Computed values

According to SOGGA11-X, RaSnF6 (space group R-3) (at 6 GPa) has a computed smallest direct gap of 10.14 eV.
According to HISS, Li2BeSiTe4 (space group I-4) (at 2 GPa) has a computed smallest direct gap of 2.718 eV.
According to PBEsol0, Rb2CaZnF6 (space group Fm-3m) (cell parameters taken from Rb2CaCdF6) has a computed smallest direct gap of 8.451 eV.
When unstrained ZnO (wurtzite, P63mc) is measured, the band gap is 3.37 eV (bulk). At the HSEsol level, wurtzite ZnO (sheared by +4.5% between the [0001] and [1-100] axes) shows a computed smallest direct gap of 2.337 eV.
According to WC, InSc2N3 (space group I-4m2) has a computed smallest direct gap of 1.815 eV.
According to PBEsol, Na2Al2SSe3 (space group C2) (cell parameters taken from Ag2Al2SSe3) has a computed smallest direct gap of 3.179 eV.
According to HSE06, ScAlN2 (space group P2/m) has a computed smallest direct gap of 1.906 eV.
As measured, MgGeO3 (Pbca) has an optical gap of 5.68 eV (polycrystal, 295 K, diffuse reflectance). At the HSE06+D3 level, MgGeO3 (space group P2_1/m) shows a computed smallest direct gap of 5.405 eV.
When AlN (F-43m) is measured, the smallest direct gap is 5.93 eV (film, spectroscopic ellipsometry). According to SCAN+rVV10, AlN (space group Fm-3m) (+2.4% biaxial strain in the (001) plane, other dimensions held) has a computed smallest direct gap of 5.850 eV.
According to HSE06, B2PBi (space group R3m) has a computed smallest direct gap of 1.267 eV.
According to r²SCAN+D3(BJ), Ti2Sn3S7Se3 (space group P3m1) has a computed smallest direct gap of 0.433 eV.
According to optPBE-vdW, tetragonal BaO2 has a computed smallest direct gap of 2.534 eV.
As measured, MgSe (zinc blende, F-43m) at ambient pressure has a band gap of 4.05 eV (300 K). At the r²SCAN0 level, MgSe (space group P4_2/mnm) (under 3 GPa) shows a computed smallest direct gap of 4.873 eV.
According to revPBE0, Rb2NaTcO4 (space group I-4) has a computed smallest direct gap of 2.987 eV.
According to r2SCAN, Ba2ZrHfO6 (space group P4/mmm) has a computed smallest direct gap of 4.029 eV.
At the rev-vdW-DF2 level, AsN (space group Cm) shows a computed smallest direct gap of 1.932 eV.
At the r²SCAN0 level, Al4PAs2Sb (space group P-4m2) (cell parameters taken from Ga4PAs2Sb) shows a computed smallest direct gap of 2.460 eV.
According to SCAN, RbNa2BN2 (space group I4/mmm) (cell parameters taken from KNa2BN2) has a computed smallest direct gap of 3.180 eV.
According to HSE06+D3(BJ), ZnAsI (space group Cmcm) has a computed smallest direct gap of 0.563 eV and a hole mass (harmonic mean over directions) of 0.320 m_e.
At the HSE06 level, Cs2Rb2BeAsP (space group R3m) (+0.75% biaxial strain in the (0001) plane) shows a computed smallest direct gap of 1.611 eV.
At the TPSS level, Ti2Pt2GeSi (space group P-4m2) ((001) in-plane biaxial strain of +2.4%, no out-of-plane cell relaxation) shows a computed smallest direct gap of 0.873 eV.
At the MN15 level, In4P3Sb (space group Amm2) (remark: doubtful: the run may have ended in a false, metastable or unconverged electronic or spin state) shows a computed smallest direct gap of 0.408 eV.
According to HLE17, CsCdTlCl6 (space group P312) (-0.75% biaxial strain parallel to (0001)) has a computed smallest direct gap of 2.880 eV.
According to HSE06, monoclinic BaPbO3 (space group C2/m) (cell parameters taken from SrPbO3) has a computed smallest direct gap of 2.711 eV.
Experiment gives unstrained Ga2O3 (β, C2/m) a smallest direct gap of 4.9 eV (ARPES). According to GW (G0W0 from r²SCAN), Ga2O3 (space group Pbcn) (under uniaxial strain of -2% in the [001] direction) has a computed smallest direct gap of 4.790 eV.
According to HSE12, PbCaF4 (space group P4/mmm) has a computed smallest direct gap of 6.521 eV.
Experiment gives Cu2ZnSiS4 (wurtz-stannite, Pmn21) a smallest direct gap of 3.39 eV (single crystal, E perpendicular to c, extrapolated to 0 K, piezoreflectance). At the DD-RSH-CAM level, wurtzite-kesterite Cu2ZnSiS4 shows a computed smallest direct gap of 3.692 eV.
According to mBEEF, YTl2InCl6 (space group R3) has a computed smallest direct gap of 3.976 eV.
According to HSE06, MgScGaO4 (space group Imma) has a computed smallest direct gap of 4.782 eV.
At the WC level, Cs4AgI3 (space group Cmmm) (under 8 GPa) shows a computed smallest direct gap of 1.043 eV.
According to TASK, Ti4Ni4In2SbAs (space group I-4) has a computed smallest direct gap of 0.616 eV.
Experimentally, GaP0.5As0.5 (alloy, F-43m) has a smallest direct gap of 2.04 eV (polycrystal, 1e+17 carriers per cm³, 300 K, electroreflectance). At the mBJ level, Ga2PAs (space group Pmc2_1) shows a computed smallest direct gap of 1.835 eV.